Simulation summary

## GaAlN2 [P4/nmm, no. 129], +0.8% equibiaxial strain in (001)
TASK results
computed Eg: 3.42 eV

## HfScRh2Cu2Si4 [C222, no. 21]
r2SCAN-L results
computed Eg: 0.00 eV

## In2Ga3BP6 [Pmm2, no. 25], in the In2Ga3BAs6 lattice
optB88-vdW results
remark: doubtful: the gap is so narrow that the bands may be crossed or inverted
computed Eg: 0.04 eV

## Cs3AuF6 [P-1, no. 2], at a pressure of 4 GPa
hybrid DFT (HSE06) results
computed Eg: 3.39 eV

## BaFeSO6 [P312, no. 149]
hybrid DFT (HSE06) results
computed Eg: 3.11 eV

## MgCdSi2S6 [R3]
DSH results
computed Eg: 2.61 eV

## Ta3NbV2N6 [P-6]
SCAN+rVV10 results
computed Eg: 0.00 eV

## Ba2AlTaO6 [Fm-3m]
hybrid DFT (HSE06) results
computed Eg: 5.23 eV

## SrRhSn [P4/nmm], +2% uniaxial strain along [110]
hybrid DFT (HSE06) results
computed Eg: 0.00 eV

## FrLiZnPo2 [I-4m2, no. 119]
BLYP results
computed Eg: 0.61 eV

## K2Li2SnTe4 [Fmm2, no. 42], +2.4% equibiaxial strain in (001)
HISS results
computed Eg: 2.08 eV

## Ga2AlB2P5 [R3m, no. 160], in the Ga2AlB2As5 lattice
r2SCAN0+SOC results
computed Eg: 2.26 eV

## SrZnPd2Ga [I-4m2]
hybrid DFT (HSE06) results
computed Eg: 0.00 eV

## YGa4N5 [I4/m, no. 87]
rev-vdW-DF2 results
computed Eg: 1.12 eV

## 15R-zinc sulfide
hybrid DFT (HSE06) results
remark: doubtful: a label or description may not fit the structure that was computed
computed Eg: 3.43 eV
expt.: ZnS (β, zincblende, F-43m): band gap 3.84 eV

## MgZn3O4 [P-4m2, no. 115], +1% equibiaxial strain in (001)
N12-SX results
computed Eg: 3.09 eV
expt.: MgZn3O4 (alloy, P63mc): band gap 3.83 eV (film, optical absorption)